formula & symmetry & functional & result & experiment \\
\hline
AgMnO2 & C2/m, no. 12 & r²SCAN+U+rVV10 & calculated smallest direct band-gap energy Eg,dir 1.31 eV & - \\
Ba3S7SnTh & P63, no. 173 & r2SCAN meta-GGA & calculated smallest direct band-gap energy Eg,dir 2.08 eV; bandgap calculated with spin–orbit coupling (SOC) 2.04 eV & - \\
HfO4Sn & Cmmm, no. 65 & HSE06 hybrid DFT & calculated smallest direct band-gap energy Eg,dir 4.15 eV; calculated density 8.11 g/cm3; decomposition energy (negative if stable) 23 meV per atom & - \\
BN & F-43m, no. 216 & r2SCAN meta-GGA & calculated smallest direct band-gap energy Eg,dir 9.54 eV & BN (hexagonal (layered), P63/mmc): smallest direct gap 6.42 eV (film, 300 K, photocurrent excitation spectroscopy) \\
Br3La & R-3, no. 148 & HSE06 hybrid DFT & calculated smallest direct band-gap energy Eg,dir 5.38 eV & Br3La (P63/m): band gap 5.9 eV \\
β-InSe & - & HSE06 hybrid DFT & calculated smallest direct band-gap energy Eg,dir 1.08 eV & band gap 1.27 eV (300 K, optical absorption) \\
Cs2NaBiCl6 & Fm-3m & r2SCAN meta-GGA & calculated smallest direct band-gap energy Eg,dir 4.35 eV & - \\
KO7P2Sc & P312, no. 149 & r2SCAN meta-GGA & calculated smallest direct band-gap energy Eg,dir 5.77 eV & - \\
cinnabar (HgS) & - & HSE06 hybrid DFT & calculated smallest direct band-gap energy Eg,dir 2.26 eV & band gap 2.0 eV (hexagonal, 300 K) \\
CsF4H4I & I-42m, no. 121 & DFT (PBE) & calculated smallest direct band-gap energy Eg,dir 4.71 eV & - \\
AgLaMgP2 & P3m1, no. 156 & HSE06 hybrid DFT & calculated smallest direct band-gap energy Eg,dir 2.04 eV & - \\
AlLuO3 & Imma, no. 74 & HSE06 hybrid DFT & calculated smallest direct band-gap energy Eg,dir 6.29 eV & - \\